Q: What does r2SCAN give for As2 Ga1 In5 Sb4 (No. 6) (uniaxially strained by -0.5% along [010])?
A: The length of lattice vector a is 7.136 Å, the unit cell dimension b is 4.063 Å, the lattice parameter c is 10.66 Å, the density is 6.883 g/cm³, the average nearest-neighbor distance is 2.875 Å and the smallest first-neighbour distance of antimony is 2.949 Å.

Q: What does r2SCAN give for Al4 As4 In1 P1 (No. 44)?
A: The length of lattice vector a is 4.040 Å, the unit cell dimension b is 4.040 Å, the lattice parameter c is 28.63 Å, the density is 3.933 g/cm³ and the average nearest-neighbor distance is 2.457 Å.

Task: estimate the r2SCAN result for Al1 Ga3 Ta4 (No. 25) (uniaxially strained by +0.5% along [001]).
Answer: length of lattice vector a 3.463 Å, unit cell dimension b 3.764 Å, lattice parameter c 9.988 Å, density 12.24 g/cm³, average nearest-neighbor distance 2.529 Å and smallest first-neighbour distance of gallium 2.422 Å

Q: What does PBEsol give for Fe6InSb (P4/mmm)?
A: The length of lattice vector a is 3.741 Å, the lattice parameter c is 7.499 Å, the density is 9.047 g/cm³, the average nearest-neighbor distance is 2.645 Å, the smallest first-neighbour distance of iron is 2.645 Å and the longest Fe bond length in the first coordination shell is 2.651 Å.

Task: estimate the r2SCAN result for O1 Zr3 (No. 167).
Answer: length of lattice vector a 5.657 Å, lattice parameter c 15.58 Å, density 6.684 g/cm³, average nearest-neighbor distance 2.270 Å, smallest first-neighbour distance of zirconium 2.270 Å and longest Zr bond length in the first coordination shell 2.270 Å
When O1 Zr3 (R-3c) is measured, a = 5.63, c = 15.592 Å (diffraction).

Q: What does r2SCAN give for LuInSc2Tl4Se8 (C2/m) (at 2 GPa)?
A: The length of lattice vector a is 13.75 Å, the unit cell dimension b is 7.929 Å, the lattice parameter c is 8.906 Å, the density is 7.301 g/cm³, the average nearest-neighbor distance is 2.861 Å and the smallest first-neighbour distance of selenium is 2.725 Å.

Q: What does r2SCAN give for Al4 As3 N1 (No. 38) (at a pressure of 2 GPa)?
A: The length of lattice vector a is 3.749 Å, the unit cell dimension b is 7.556 Å, the lattice parameter c is 10.58 Å, the density is 3.840 g/cm³, the average nearest-neighbor distance is 2.174 Å and the smallest first-neighbour distance of aluminum is 1.962 Å.

Q: What does HSE06+D3 give for H1 S2 V1 (No. 160) (uniaxially strained by +1% along [1-100])?
A: The length of lattice vector a is 3.111 Å, the lattice parameter c is 18.93 Å, the density is 3.668 g/cm³, the average nearest-neighbor distance is 2.072 Å, the smallest first-neighbour distance of vanadium is 1.785 Å and the longest V bond length in the first coordination shell is 1.801 Å.

Q: What does r2SCAN give for In1 Sc2 Se1 (No. 194)?
A: The length of lattice vector a is 3.693 Å, the lattice parameter c is 15.31 Å, the density is 5.211 g/cm³ and the average nearest-neighbor distance is 2.777 Å.

Q: What does r²SCAN+rVV10 give for Sb2SeTe2 (R3m)?
A: The length of lattice vector a is 4.207 Å, the lattice parameter c is 60.54 Å, the density is 6.204 g/cm³ and the average nearest-neighbor distance is 2.973 Å.

Task: estimate the r2SCAN result for titanium(II) selenide (No. 62) (uniaxially strained by -1.6% along [001]).
Answer: length of lattice vector a 6.514 Å, unit cell dimension b 3.486 Å, lattice parameter c 6.139 Å, density 6.044 g/cm³, average nearest-neighbor distance 2.533 Å and smallest first-neighbour distance of selenium 2.533 Å
In experiments on TiSe (Pnma), a = 6.462, b = 3.494, c = 6.222 Å (diffraction, on the paper's own axes).

Task: estimate the r2SCAN result for Mg1 Pt6 Zn1 (No. 225) ((111)-plane biaxial strain: -0.8%).
Answer: length of lattice vector a 7.798 Å, density 17.65 g/cm³, average nearest-neighbor distance 2.744 Å, smallest first-neighbour distance of magnesium 2.744 Å, longest Mg bond length in the first coordination shell 2.771 Å and perpendicular strain ε⊥ along the (111) normal 0.649 %